Cs3SbTe4 (Pnma) by HSE → calculated minimum direct energy gap 1.52 eV, calculated band-gap energy (incl. SOC) 1.36 eV
GeS (Cmcm) by HSE → calculated minimum direct energy gap 0.71 eV, calculated band-gap energy (incl. SOC) 0.60 eV; vs experiment: GeS (B16, Pnma): band gap 1.77 eV; GeS (Pnma): smallest direct gap 1.6 eV (single crystal, room-temperature absorption)
RuOCl<sub>4</sub> (I4) by HSE06+D3 → calculated minimum direct energy gap 2.24 eV, density ρ 3.00 g/cm^3, formation energy ΔE<sub>cp</sub> relative to the most competing phases 122 meV atom⁻¹
alpha-NaFeO2-type SrHfN<sub>2</sub> by HSE → calculated minimum direct energy gap 1.85 eV, density ρ 8.58 g/cm^3, formation energy ΔE<sub>cp</sub> relative to the most competing phases 11 meV atom⁻¹
ScRhSe<sub>3</sub> (R3c) by HSE → calculated minimum direct energy gap 0.86 eV
Ag2CrIO6 (R3) by HSE → calculated minimum direct energy gap 2.04 eV
KZr<sub>2</sub>Ni<sub>2</sub>Bi<sub>2</sub>Sb (P3m1) by r²SCAN → calculated minimum direct energy gap 0.77 eV
Sr<sub>2</sub>RuC<sub>18</sub>H<sub>18</sub>Br<sub>6</sub> (P-1) by HSE → calculated minimum direct energy gap 2.59 eV, calculated band-gap energy (incl. SOC) 2.46 eV